Calculated properties

CaNiSi₂ (P6₃/mmc) by rMS-RPBEl => calculated band gap 0.00 eV
(001)-oriented Zn₂ZrF₈ surface (C2/m), slab thickness = 8.5 Å by hybrid DFT (HSE06) => calculated band gap 7.18 eV
Ta₄Cr₃ (P6/mmm) by HISS => calculated band gap 0.00 eV
(112̄0)-oriented SrHOI surface (P6₃mc), slab thickness = 8.4 Å by HISS => calculated band gap 5.13 eV
Sn₂ZnO₃ (Pmmn) by rVV10 => calculated band gap 1.00 eV
Ca2LaN2 (R-3m), (11-20) surface, 3.7 Å film by HISS => calculated band gap 0.00 eV
orthorhombic CsMnO₄ by DFT (r2SCAN) => calculated band gap 2.46 eV
SrAuZn (Pnma) by DFT (PBEsol) => calculated band gap 0.00 eV
(101̄0)-oriented Cs₅CuSb₂ surface (R3̄m), slab thickness = 9.2 Å by HSEsol (remark: doubtful: the gap is so narrow that the bands may be crossed or inverted) => calculated band gap 0.07 eV
K2HOCl (P21/m), (010) surface, 8.3 Å film by HISS => calculated band gap 5.66 eV
Ga₆Te₃SeS₂ (Cm), 2D slab, 2L by r2SCAN+D3(BJ) => calculated band gap 1.78 eV
Ba₃In₂Bi₄ (C2/m) by r2SCAN+SOC => calculated band gap 0.00 eV
Y₄Cu₃Zn (P4/mmm) by hybrid DFT (HSE06) => calculated band gap 0.00 eV
(100)-oriented CsRb₄F₅ surface (C2/m), slab thickness = 11.6 Å by DFT (PBEsol) => calculated band gap 3.93 eV
SnSeO₅ (C2/c) by DFT (r2SCAN) => calculated band gap 2.47 eV
Bi₄S₃Se₃ (Pmc2₁) by DFT (PBEsol) => calculated band gap 1.01 eV
(001)-oriented VCr₃ surface (Cmcm), slab thickness = 4.0 Å by hybrid DFT (HSE06) => calculated band gap 0.00 eV
In3GaTe4 (R-3m), (11-20) surface, 10.7 Å film by hybrid DFT (HSE06) (remark: doubtful: the smearing may have much effect on the result) => calculated band gap 0.00 eV
V₉Te₅Se₃ (P1) by DFT-LDA => calculated band gap 0.00 eV
(101̄0)-oriented TaWCo₄ surface (P3̄m1), slab thickness = 4.0 Å by EV93 => calculated band gap 0.00 eV
CaPdBi, slab cut parallel to the (110) plane, t ≈ 7 Å, outermost Ca atoms replaced with La by hybrid DFT (HSE06) => calculated band gap 0.00 eV
(112̄0)-oriented PdAuBi₆ surface (R3̄), slab thickness = 7.0 Å by hybrid DFT (HSE06) => calculated band gap 0.00 eV
ZrS₂Br₂ (C2/m), 2D slab, 1-layer-thick film by rVV10 => calculated band gap 1.62 eV
YZr₄Ru₅ (P4/mmm) by HISS => calculated band gap 0.00 eV
ScSnSbTe₄ (Cm) by hybrid DFT (HSE06) => calculated band gap 0.65 eV
ScNbO₄ (C2/c) by vdW-DF2 => calculated band gap 3.32 eV [experimental value: ScNbO4 (monoclinic wolframite-type, P2/c): band gap 4.8 eV (powder, UV-vis diffuse reflectance)]
(112̄0)-oriented BaCaAu₂As₂ surface (P3̄m1), slab thickness = 4.5 Å by HSEsol+SOC => calculated band gap 1.11 eV
AgGa₄Al₃ (C2/m) by hybrid DFT (HSE06) => calculated band gap 0.00 eV
HfSnPtSe6 (R3), sheet, 3 layers by optB88-vdW => calculated band gap 0.87 eV
VCu₈ (I4/mmm) by hybrid DFT (HSE06) (remark: not the ground state) => calculated band gap 0.00 eV
CdGaSbSe (R3m) by hybrid DFT (HSE06) => calculated band gap 0.88 eV
YSc₂Sb₃ (I4/mmm) by hybrid DFT (HSE06) => calculated band gap 0.00 eV